TaLaON2 (space group P1, No. 1); DFT-r2SCAN; calculated electronic band gap 1.68 eV; vs lab value: TaLaON2 (perovskite): optical gap = 2.0 eV (powder, 298 K, diffuse reflectance onset)
2H-NbLiSe2; HSE06 with spin-orbit coupling; calculated electronic band gap 1.00 eV
Tl2Ni3F8 (space group R-3m); r2SCAN+U; calculated electronic band gap 3.78 eV
Zr5CrBa24O36 (space group P-1, No. 2); DFT-HSE06; calculated electronic band gap 2.62 eV
BaLi2Te2 (space group Pnma, No. 62); DD-RSH-CAM with spin-orbit coupling; calculated electronic band gap 2.70 eV
Al3Ba3N5 (space group P-1, No. 2); DFT-HSE06; calculated electronic band gap 2.79 eV
Ca2Ga2O5 (space group Ima2); DFT-r2SCAN; calculated electronic band gap 2.95 eV
Nb2BaO6 (space group Pmc21, No. 26); r2SCANh; calculated electronic band gap 3.53 eV; vs lab value: Nb2BaO6 (C2221): band gap = 3.77 eV (powder, diffuse reflectance)
V2PdO6 (space group C2/c, No. 15); DFT-r2SCAN; calculated electronic band gap 0.80 eV
Mg31Ru32BiP32 (space group Cm); DFT-PBEsol; calculated electronic band gap 0.00 eV
ScBiSe3 (space group P21/m, No. 11); HSE06 with spin-orbit coupling; calculated electronic band gap 1.21 eV
HfNF (space group R-3m, No. 166); DFT-HSE06; calculated electronic band gap 3.88 eV
AlAg2Sr2 (space group Fdd2, No. 43); DFT-r2SCAN; calculated electronic band gap 0.00 eV
SbTeS2 (space group P1, No. 1); DFT-HSE06; calculated electronic band gap 1.12 eV
W2AgErO8 (space group C2/m, No. 12); DFT-HSE06 (remark: 4f levels left out); calculated electronic band gap 4.49 eV
Ta8TiTm7C16 (space group P-1, No. 2); DFT-PBEsol (remark: 4f levels left out); calculated electronic band gap 0.00 eV
BiAcLi (space group P-6m2, No. 187); r2SCAN+rVV10; calculated electronic band gap 0.00 eV
Ga15BAs12P4 (space group R3m); r2SCANh; calculated electronic band gap 1.79 eV
VTlCl3 (space group P63/mmc, No. 194); DFT-HSE06; calculated electronic band gap 3.48 eV
stannite-type ZnCu2SiTe4; an optimally tuned hybrid with spin-orbit coupling; calculated electronic band gap 0.96 eV; vs lab value: band gap = 1.47 eV (stannite, 300 K, direct)
HfLu4N5 (space group I4/mmm, No. 139); DFT-r2SCAN; calculated electronic band gap 0.00 eV
BiInTe3 (space group P21/m); G0W0 with spin-orbit coupling; calculated electronic band gap 0.43 eV
ZnY2S4 thiospinel; r2SCANh; calculated electronic band gap 1.69 eV
MgTeO4 (space group P2/c, No. 13); G0W0 with spin-orbit coupling; calculated electronic band gap 4.56 eV
NbSbO5 (space group C2/c, No. 15); DFT-HSE06; calculated electronic band gap 3.83 eV
HfBa2Li2S5 (space group C2/m, No. 12); DD-r2SCANH with spin-orbit coupling; calculated electronic band gap 2.59 eV
ZnBiO3 (space group R3, No. 146); DFT-HSE06; calculated electronic band gap 1.47 eV
Dion–Jacobson Nb3Sr2RbO10; G0W0 with spin-orbit coupling; calculated electronic band gap 3.31 eV
La2SrTe4 (space group I-42d, No. 122); DFT-HSE06; calculated electronic band gap 1.93 eV
Zn2La2O5 (space group C2/c, No. 15); DFT-r2SCAN; calculated electronic band gap 3.03 eV
Al8Cr5 (space group R3m, No. 160); DFT-r2SCAN; calculated electronic band gap 0.00 eV
Cd5TeS4 (space group I-4); DFT-HSE06; calculated electronic band gap 1.87 eV; vs lab value: CdS0.8Te0.2 (alloy): optical gap = 2.0 eV (film, direct allowed transition, Tauc plot)